Within r²SCAN, Cu6SnGa [Pmm2] is found to have a calculated band gap of 0.00 eV.
NaLaHf2O6 [I-42m] ((110) plane strained biaxially by +2%) was studied in GGA-PBE, where its calculated band gap equals 3.79 eV.
NbW3C2N2 [Pmm2] was studied in PET-MAD-S 1.6 (machine-learned potential), where its energy of formation equals -0.47 eV/atom.
Within GGA-PBEsol, a free-standing 2D crystal of ordered W0.5Mo0.5Se2 (+1% equibiaxial in-plane strain) (remark: without LO-TO splitting) is found to have a top optical phonon of 340 cm-1.
NaScMn4As4 [C2/m] ((010) plane strained biaxially by +1%) was studied in MACE-MPA-0 (machine-learned potential), where its volume equals 16.7 Å³/atom.
Within GGA-PBEsol, Fe2CoCu [P2/m] is found to have a density of states within about 0.2 eV of the Fermi level of 0.875 states/eV per atom, a mean Fermi velocity of 2.920 10⁵ m/s, a spin polarisation near the Fermi level of -53.18 % and a largest spin moment on one atom of 2.505 μB.
TiO2 [P3221] was studied in HSE, where its calculated band gap equals 5.06 eV. Experiment gives TiO2 (TiO2(B)) a band gap of 3.0 eV (n-type).
ordered Ga0.5Al0.5P [P-4m2] was studied in GFN1-xTB (tight binding), where its volume equals 21.9 Å³/atom.
ordered Ge0.5Si4.5C2 [Cm] ((100) plane strained biaxially by +0.5%) was studied in GFN1-xTB (tight binding), where its density of states within about 0.4 eV of the Fermi level equals 0.084 states/eV per atom, its energy relative to the unstrained cell equals 0.585 meV/atom and its mean in-plane stress, positive in tension equals 1.283 GPa.
A free-standing 2D crystal of lead bromide was studied in LDA (VWN), where its calculated smallest direct gap equals 2.981 eV.
Within rev-vdW-DF2, tetragonal tungsten trioxide [P4/nmm] (remark: without LO-TO splitting) is found to have a top optical phonon of 1026 cm-1.
LiZr2NiIn [Cmmm] ((001) plane strained biaxially by -1%) was studied in GGA-PBE, where its strain normal to the (001) plane equals 1.098 %.
Within PET-MAD-S 1.6 (machine-learned potential), TiPdAlAs [Pmn21] (uniaxial strain ε = -0.8% along [010]) is found to have a volume of 17.0 Å³/atom.
NbMoN2 [P-3m1] was studied in PET-OMAD-S (machine-learned potential), where its elastic constant C44 equals 255.0 GPa, its Poisson's ratio (Hill average) equals 0.246, its longitudinal speed of sound in a polycrystal equals 8.226 km/s, its transverse speed of sound in a polycrystal equals 4.771 km/s and its elastic Debye temperature equals 727.0 K.
Within SevenNet-l3i5 (machine-learned potential), ZrTi6N7 [C2/m] (-0.75% biaxial strain in the (001) plane) is found to have a volume of 9.9 Å³/atom.
Within r²SCAN, CaHgOS [P63mc] (-0.8% biaxial strain in the (0001) plane) (remark: without LO-TO splitting) is found to have a top optical phonon of 532 cm-1.
nitratine (NaNO3) [R-3c] was studied in r²SCAN, where its calculated smallest direct gap equals 3.849 eV.
Within GGA-PBE, corundum-type indium oxide (uniaxial strain ε = +3% along [0001]) (remark: doubtful) is found to have a hole mass (harmonic mean over directions) of 1.540 m_e.
TiSi2O6 [C222] (+2% biaxial strain in the (001) plane, other dimensions held) was studied in GGA-PBEsol, where its energy relative to the unstrained cell equals 8.425 meV/atom and its mean in-plane stress, positive in tension equals 4.176 GPa.
Nd2PtO4 [Fmmm] was studied in GGA-PBEsol (remark: doubtful: differences from other cells or methods may come from unequal k-meshes, smearings or other settings), where its largest spin moment on one atom equals 2.871 μB.
Within SevenNet-0 (machine-learned potential), Co10Pd5Ni [Pm] is found to have a bulk modulus of 168 GPa.
RuIr [P4/mmm] was studied in AM05, where its calculated band gap equals 0.00 eV.
TiTaSi4 [P21/m] (+1% biaxial strain in the (001) plane, other dimensions held) was studied in DFT-LDA, where its density of states within about 0.4 eV of the Fermi level equals 0.412 states/eV per atom, its energy relative to the unstrained cell equals 3.150 meV/atom and its mean in-plane stress, positive in tension equals 3.619 GPa.
Within LAK, bcc molybdenum is found to have an elastic constant C44 of 94.68 GPa, a Drude plasma energy (mean over directions) of 8.106 eV, a resistivity times mean free path, ρλ (mean over directions) of 6.878 10⁻¹⁶ Ω m², a Poisson's ratio (Hill average) of 0.296, a longitudinal speed of sound in a polycrystal of 6.391 km/s and a transverse speed of sound in a polycrystal of 3.442 km/s. When Mo (Im-3m) is measured, the C44 is 110 GPa (single crystal, 293 K, ultrasonic), the plasma energy is 7.46 eV (Drude fit by eye to infrared optical constants), the Poisson's ratio is 0.293 (fiber), the longitudinal speed of sound is 6.25 km/s (polycrystal, 295 K) and the transverse speed of sound is 3.49 km/s. When Mo (Im-3m) is measured, the product of resistivity and mean free path is 6.2 10⁻¹⁶ Ω m² (film, 295 K, by Fuchs' model, Fuchs-Sondheimer fit of resistivity against thickness).